Computed values

With r2SCAN0, we obtain for SnSiS2Se2 in C2 a calculated band gap of 3.73 eV.

With DD-RSH-CAM+SOC, we obtain for corundum-type indium(III) oxide (+0.75% (112̄0) biaxial strain) a calculated band gap of 3.70 eV. Experimentally, unstrained In2O3 (corundum (α), R-3c) has an optical gap of 3.7 eV.

Calculations on chalcopyrite copper indium diselenide with r2SCAN0 yield a calculated band gap of 1.62 eV. When it is measured, the band gap is 1.01 eV (chalcopyrite, quoted experimental gap-composition relation).

Calculations on BaSr₂Ti₃O₉ in P4/mmm (constrained to the BaSr₂Hf₃O₉ lattice) with DFT (r2SCAN) yield a calculated band gap of 1.86 eV.

With DFT (LDA), we obtain for Ti₂TaSi₂ in P4/mbm a calculated band gap of 0.00 eV.

Calculations on InGe₂Te₃ in P3̄m1 with hybrid DFT (HSE06) yield a calculated band gap of 0.00 eV.

With r2SCAN+D3(BJ)-ATM, we obtain for ordered In₀.₄Al₀.₆P₀.₂As₀.₈ in I4̄m2 (strained +3.6% in shear between [001] and [100]) a calculated band gap of 1.41 eV.

Calculations on 4H-tin disulfide (strained +2.25% in shear between [11̄00] and [112̄0]) with HISS+SOC yield a calculated band gap of 2.48 eV. Experimentally, unstrained SnS2 (4-layer polytype, P63mc) has a band gap of 2.22 eV (optical absorption).

With hybrid DFT (HSE06), we obtain for Cd2ZnO3 in Cc (at 5 GPa) a calculated band gap of 1.28 eV.

With vdW-DF-cx, we obtain for TiTaAl₆ in P4/mmm a calculated band gap of 0.00 eV.

With HISS, we obtain for ZnScS2 in R-3m a calculated band gap of 0.00 eV.

With r2SCAN+rVV10, we obtain for Zr2SSe2Te in P3m1 a calculated band gap of 0.00 eV.

Calculations on HfNbInC in P-3m1 with hybrid DFT (HSE06) yield a calculated band gap of 0.00 eV.

With HISS, we obtain for In₄BNP₄ in R3m (constrained to the Ga₄BNP₄ lattice) (remark: doubtful) a calculated band gap of 0.54 eV.

With DFT-PBEsol, we obtain for ordered LiGaSe₀.₅S₁.₅ in C2 a calculated band gap of 2.74 eV.

With hybrid DFT (HSE06), we obtain for BVO in I4₁/a (constrained to the YVO₄ lattice) a calculated band gap of 3.06 eV.

With hybrid DFT (HSE06), we obtain for Ba₄Y₃LuO₁₀ in Cm (-3% (010) biaxial strain) a calculated band gap of 3.97 eV.

With PBEsol+DMFT, we obtain for Cs₂RuBr₆ in Fm3̄m a calculated band gap of 0.50 eV.

With HISS, we obtain for Ni3In2Ge in P6/mmm a calculated band gap of 0.00 eV.

Calculations on titanium trisulfide in P2₁/m with DFT (LDA) (remark: doubtful: the gap is so narrow that the bands may be crossed or inverted) yield a calculated band gap of 0.14 eV. In the lab, it shows a band gap of 1.07 eV (optical absorption).

Calculations on φ-AgIn2 in I4/mcm (at 0.5 GPa) with hybrid DFT (HSE06) yield a calculated band gap of 0.00 eV. In the lab, AgIn2 (C16, I4/mcm) at ambient pressure shows a band gap of 0 eV (a metal, no gap).

With DFT-PBEsol, we obtain for β-aluminum titanate (+2.4% strain applied along the [010] axis) a calculated band gap of 3.04 eV.

With AM05, we obtain for BaLaNi₂Bi₂ in P3̄m1 a calculated band gap of 0.00 eV.

Calculations on In₂AlP₂As in I4̄m2 (at p = 1 GPa) with hybrid DFT (HSE06) yield a calculated band gap of 1.82 eV.

With hybrid DFT (HSE06), we obtain for Pt3Pd3Ge2Si in Amm2 a calculated band gap of 0.00 eV.

With hybrid DFT (HSE06), we obtain for Cu₂SiTeS₂ in Cc a calculated band gap of 0.29 eV.

Calculations on ordered Cd₀.₅Mg₀.₅Te in P4/mmm with DFT (r2SCAN) yield a calculated band gap of 0.00 eV.

With DFT (r2SCAN), we obtain for YGa₃Al₂N₆ in P4̄m2 (constrained to the ScGa₃Al₂N₆ lattice) a calculated band gap of 2.21 eV.

Calculations on ZrCu₂Ni₂Ga in Imm2 with DFT (LDA) yield a calculated band gap of 0.00 eV.

With AM05, we obtain for YZn₂Ge in P4/mmm (+2.4% (001) biaxial strain) a calculated band gap of 0.00 eV.

Calculations on TiPdGe in P-62m (+3.6% biaxial strain in the (0001) plane, other dimensions held) with r2SCAN-L yield a calculated band gap of 0.00 eV.

Calculations on Cu2Ga2Se3S in C2 (at 4 GPa) with evGW0@r2SCAN yield a calculated band gap of 1.40 eV. Experiment gives CuGaS0.5Se1.5 (alloy, I-42d) at ambient pressure a band gap of 1.87 eV (experimental value quoted from Samanta).